| crystal | symmetry | system | theory | cell volume per atom [Å3/atom] | experiment |
|---|---|---|---|---|---|
| Cu3Se2 | #99 | - | GGA-PBEsol | 16 | Cu3Se2 (P-421m): volume 17.56 Å³/atom (diffraction) |
| ZrMoN2 | #156 | - | AM05 | 11 | - |
| cobalt orthosilicate (Co2SiO4) | #227 | - | GGA-PBE | 10 | Co2SiO4 (Pnma): volume 10.51 Å³/atom (55 K, diffraction) |
| InGaAlAs3 | #44 | +3% biaxial strain in the (100) plane | GGA-PBE | 27 | - |
| Ru3Co5 | Pmm2 | -3% biaxial strain in the (010) plane | MACE-MPA-0 (machine-learned potential) | 12 | - |
| raspite (PbWO4) | P21/c | -0.5% uniaxial strain along [100] | GGA-PBE | 16 | unstrained PbWO4 (P21/c): volume 14.89 Å³/atom (diffraction) |
| FePt2Ni | P4/mmm | at 4.5 GPa | SevenNet-l3i5 (machine-learned potential) | 14 | - |
| rock-salt PbSe | Fm-3m | +1.6% biaxial strain in the (110) plane | DFT-LDA | 28 | unstrained PbSe (Fm-3m): volume 28.71 Å³/atom (diffraction) |
| Hf3AlC2 MAX phase | - | - | r²SCAN+SOC | 15 | - |
| orthorhombic tungsten phosphide | - | -0.5% uniaxial strain along [100] | PET-MAD-S 1.6 (machine-learned potential) | 15 | unstrained WP (Pnma): volume 14.39 Å³/atom (diffraction) |
| tausonite (strontium titanate) | - | at 1.5 GPa | PET-OMat-S (machine-learned potential) | 12 | SrTiO3 (Pm-3m) at ambient pressure: volume 11.85 Å³/atom (diffraction) |
| aluminum arsenide (AlAs) | - | - | GGA-PBEsol | 23 | volume 22.67 Å³/atom (diffraction) |
| rock-salt hafnium nitride | - | - | r²SCAN | 11 | volume 11.53 Å³/atom (diffraction) |
| GeSn2 | #119 | - | PET-OMat-S (machine-learned potential) | 32 | - |
| gamma-TiAl | P4/mmm | - | PET-OMAD-S (machine-learned potential) | 16 | - |
| Th2Ge | #140 | - | PET-MAD-S 1.6 (machine-learned potential) | 27 | - |